DFT results

c-BN by rev-vdW-DF2 → enthalpy of formation -1.34 eV per atom [observed: formation enthalpy -266.9 kJ/mol (powder, 298.15 K, fluorine bomb calorimetry)]
corundum (Al2O3) by DFT (LDA) → isotropic shear modulus 163 GPa, polycrystalline Young's modulus E 404 GPa, isotropic transverse contraction ratio 0.239, elastic stiffness c11 494 GPa, elastic stiffness c12 165 GPa, elastic stiffness c13 127 GPa [observed: shear modulus 162 GPa (corundum), Young's modulus 400 GPa (corundum, ceramic, sintered), Poisson's ratio 0.23 (α), C11 497.2 GPa (trigonal (rhombohedral), single crystal), C12 163.6 GPa (sapphire, single crystal, 298 K, resonance), C13 116 GPa (trigonal (rhombohedral), single crystal)]
Heusler Ni2TiGa [Fm-3m] by DFT (PBEsol) → spin magnetic moment of Ni 0.00 μB, spin magnetic moment of Ti 0.00 μB
beta-Na2S2 by RPBE → volume per atom 24.2 A^3/atom [observed: Na2S2 (R-3m): volume 26.23 Å³/atom (diffraction)]
ThOTe [P4/nmm, No. 129] by B3LYP (remark: it relaxed far from the starting structure) → theoretical electronic band gap 2.17 eV [observed: optical gap 1.45 eV (at an unstated temperature, by optical absorption, on a single crystal)]
CsVO3 [Pbcm, No. 57] by DFT (r2SCAN) → volume per atom 19.4 A^3/atom [observed: volume 19.11 Å³/atom (diffraction)]
CsYCdSe3 [Cmcm], on the r2SCAN+rVV10 structure by QSGW → theoretical smallest direct band-gap energy Eg,dir 4.27 eV [observed: optical gap 2.54 eV (for light along the 11.1 Å axis, at an unstated temperature, by optical absorption, on a single crystal)]
BaSm2CuO5 [Pnma] by PBE+D3 → volume per atom 14.4 A^3/atom [observed: volume 14.42 Å³/atom (diffraction)]
B-type Sm2O3 by optB88-vdW → lattice parameter along the a axis 14.289 Å, b-axis lattice constant 3.623 Å, c-axis lattice parameter 8.889 Å, beta 99.95 ° [observed: a = 14.16, b = 3.621, c = 8.84 Å (powder X-ray diffraction, on the paper's own axes)]
KEuPSe4 [P21/m, No. 11] by r²SCAN0 → lattice parameter along the a axis 6.927 Å, b-axis lattice constant 7.045 Å, c-axis lattice parameter 9.034 Å, beta 107.19 ° [observed: a = 6.847, b = 6.952, c = 9.044 Å (crystal structure refinement, on the paper's own axes)]
rhombohedral CsGeBr3 [R3m] by hybrid DFT (HSE06) → theoretical electronic band gap 2.12 eV
TaMn2 [P63/mmc] by DFT (PBEsol) → volume per atom 12.7 A^3/atom [observed: volume 13.26 Å³/atom (diffraction)]
rocksalt ThN by LAK → enthalpy of formation -1.63 eV per atom [observed: formation enthalpy -391.2 kJ/mol (298 K)]
Cs3Sb2Br9 [P-3m1, No. 164], after r2SCAN+rVV10 structural relaxation by LAK → theoretical electronic band gap 2.14 eV [observed: optical gap 2.3 eV (trigonal)]
Nowotny–Juza LiCdP by DFT (r2SCAN) → enthalpy of formation -0.57 eV per atom
B2 CsCl by DFT (r2SCAN) (remark: without LO-TO splitting) → top zone-centre optical mode 95 cm-1 [observed: CsCl (Pm-3m): highest zone-centre phonon 101 cm⁻¹ (film, far-infrared transmission)]
palmierite-type Sr3(PO4)2 by B3LYP → enthalpy of formation -3.10 eV per atom [observed: formation enthalpy -987.3 kcal/mol (298 K)]
siderite (FeCO3) [R-3c] by HSE06+D3 (remark: D3 may have made this false; of the electrons alone, at long wavelengths) → optical refractive index 1.79, birefringence 0.222 [observed: refractive index 1.79 (siderite, at 589 nm, mean of principal indices), size of the birefringence 0.242 (siderite, at 589 nm)]
Cs3Nb2AsSe11 [Cc, No. 9] by DFT (PBEsol) → lattice parameter along the a axis 15.072 Å, b-axis lattice constant 13.870 Å, c-axis lattice parameter 10.092 Å, beta 97.16 °
Nb2SnC MAX phase by HSE06+D3 → volume per atom 15.0 A^3/atom
CsSmCdSe3 [Cmcm, No. 63] by rev-vdW-DF2 (remark: 4f levels left out) → theoretical electronic band gap 1.94 eV [observed: band gap 2.45 eV (single crystal, (001) face)]
ZnWO4 [P2/c, No. 13] by BLYP → static εr 22.2 [observed: static permittivity 15 (microwave permittivity)]
orthorhombic CsPbBr3 by BLYP (remark: of the electrons alone, at long wavelengths) → optical refractive index 2.00, birefringence 0.0153
RuO2 [P42/mnm] by RPBE → volume per atom 10.9 A^3/atom [observed: volume 10.46 Å³/atom (diffraction)]
1T-TiTe2 [P-3m1] by r²SCAN-L → volume per atom 28.9 A^3/atom [observed: volume 26.76 Å³/atom (diffraction)]
BaEr2CuO5 [Pnma] by PBE0 → lattice parameter along the a axis 12.051 Å, b-axis lattice constant 5.610 Å, c-axis lattice parameter 7.091 Å [observed: a = 12.142, b = 5.646, c = 7.107 Å (diffraction, on the paper's own axes)]
γ'-MoC [P63/mmc] by revPBE → volume per atom 10.6 A^3/atom
zincblende MgS by revTPSS → theoretical smallest direct band-gap energy Eg,dir 3.61 eV
CeRu2Si2 [I4/mmm, No. 139] by vdW-DF-cx → lattice parameter along the a axis 4.169 Å, c-axis lattice parameter 9.605 Å [observed: a = 4.192, c = 9.78 Å (ThCr2Si2 type)]
TlSe-type TlInTe2, after r2SCAN+rVV10 structural relaxation by HLE17 → theoretical smallest direct band-gap energy Eg,dir 1.21 eV
MoSi2-type Hf2Cu [I4/mmm, No. 139] by BLYP → enthalpy of formation -0.18 eV per atom
ZrB12 [Fm-3m, No. 225] by hybrid DFT (HSE06) → lattice parameter along the a axis 7.369 Å [observed: a = 7.423 Å (cubic)]